First-principles data

Within r2SCAN+rVV10, MnPdTe (F-43m) is found to have a volume of 20.7 Å³ per atom. Ti3RuC3 (P4/mmm) was studied in DFT-r2SCAN, where its largest atomic moment equals 0.50 μB, its magnetisation equals 0.00 T, its size of the spin polarisation at Fermi level equals 0.0 % and its lead of parallel spins over the best other order equals -5 meV per magnetic atom. Within DFT-HSE06, Nowotny–Juza lithium zinc nitride is found to have a calculated band gap of 1.89 eV. Measurements on it find a band gap of 1.91 eV (at an unstated temperature). Within DFT-PBE, Rb2HfS3 (C2/m) is found to have a net magnetic moment of 0.00 μB per atom. Within DFT-r2SCAN, indium(I) tetrafluoroborate (I-42m) is found to have a volume of 17.4 Å³ per atom. Measurements on InBF4 (Pnma) find a volume of 16.09 Å³/atom (diffraction). Within r2SCAN+rVV10, Rb2MnTe2 (Ibam) is found to have a largest atomic moment of 4.31 μB, a magnetisation of 0.00 T and a lead of parallel spins over the best other order of -111 meV per magnetic atom. Within DFT-PBE, CsVMoCl6 (P3m1) is found to have a net magnetic moment of 0.00 μB per atom. RbPt4Si4 (I4/m) was studied in DFT-r2SCAN, where its density equals 9.82 g/cm³, its energy above competing phases equals -70 meV/atom, its cohesive energy equals 5.40 eV/atom and its states at Fermi level equals 0.12 per eV per atom. Mg8O7(OH)2 (C2/m) was studied in r2SCAN+rVV10, where its shear modulus equals 99 GPa and its Young's modulus equals 240 GPa. Within DFT-r2SCAN, Co2Ga2Ge (P-3m1) is found to have a density of 8.25 g/cm³, an energy above competing phases of 16 meV/atom, a cohesive energy of 3.95 eV/atom and a states at Fermi level of 0.61 per eV per atom. Within DFT-r2SCAN, VPt2Zn (P4/mmm) is found to have a net magnetic moment of 0.00 μB per atom. Within DFT-HSE06, Be2(BO3)(HF2) (R32) is found to have a calculated least direct gap of 7.99 eV, a density of 1.76 g/cm³ and an energy above competing phases of 72 meV/atom. Sc2Pb (Pnma) was studied in a learned potential, on a structure that the potential relaxed and DFT didn't, where its volume by a learned potential, on a structure that it relaxed and DFT didn't equals 23.21 Å³ per atom, its formation energy by a learned potential, on a structure that it relaxed and DFT didn't equals -0.474 eV per atom and its energy above rivals by a learned potential, on a structure that it relaxed and DFT didn't equals 45 meV per atom. V4RhPtB4 (Pmmm) was studied in DFT-r2SCAN, where its bulk modulus equals 267 GPa. Within DFT-r2SCAN, ZrCu2P2 (P-3m1) is found to have a volume of 15.4 Å³ per atom. Within DD-r2SCANH, KH3C2O6 (R-3) is found to have a calculated band gap of 10.27 eV. Rh2Pt6B (P6_3/mmc) was studied in DFT-r2SCAN, where its formation energy equals -0.10 eV per atom. Hf3OsC2 (P-3m1) was studied in DFT-r2SCAN, where its density equals 14.52 g/cm³, its energy above competing phases equals 248 meV/atom, its cohesive energy equals 7.81 eV/atom and its states at Fermi level equals 0.40 per eV per atom. Ru2HfSi (I4/mmm) (no spin) was studied in DFT-PBE, where its bulk modulus equals 226 GPa. Within DFT-PBE, Sc8Mg5Al7 (R-3m) is found to have a density of 2.74 g/cm³, an energy above competing phases of 18 meV/atom, a cohesive energy of 3.53 eV/atom and a states at Fermi level of 0.47 per eV per atom. Within r2SCAN+rVV10, HfGeTe3 (R-3) is found to have a volume of 30.5 Å³ per atom. Within DFT-HSE06, SiPN3 (Cc) is found to have a volume of 11.2 Å³ per atom. CoCu2Ga6 (Immm) was studied in DFT-r2SCAN, where its formation energy equals -0.11 eV per atom. K2CrBr4 (Cmce) was studied in r2SCAN+rVV10 fit to orders, Monte Carlo, where its Curie temperature by the fit to orders equals 288 K. Fe2SiO4F (C2/c) was studied in r2SCAN+U, where its largest altermagnetic splitting equals 0.72 eV, its mean altermagnetic splitting equals 0.264 eV and its lead of the best altermagnetic order over the best other equals 17.2 meV per magnetic atom. Within r2SCAN+rVV10, Mn3SBr2Cl3 (P1) is found to have a largest atomic moment of 4.31 μB, a magnetisation of 0.22 T and a lead of parallel spins over the best other order of -13 meV per magnetic atom. MgZrS2 (P6_3/mmc) was studied in DFT-r2SCAN, where its density equals 4.25 g/cm³, its energy above competing phases equals 107 meV/atom and its cohesive energy equals 4.99 eV/atom. LiFe2WO6 (Fdd2) was studied in r2SCAN+U, where its density equals 6.14 g/cm³ and its energy above competing phases equals 102 meV/atom. MnCrSbO6 (P4_2nm) was studied in r2SCAN+U, where its volume equals 10.3 Å³ per atom. Within DFT-r2SCAN, NiRhP (P4/nmm) is found to have a calculated band gap of 0.00 eV. Within DFT-r2SCAN, Na2IrO4 (P-1) is found to have a formation energy of -1.25 eV per atom. ordered Rb0.5K1.5S (P-4m2) (element: K) was studied in PBEsol, harmonic, where its root-mean-square displacement of K along one axis at 298 K by PBEsol equals 0.160 Å.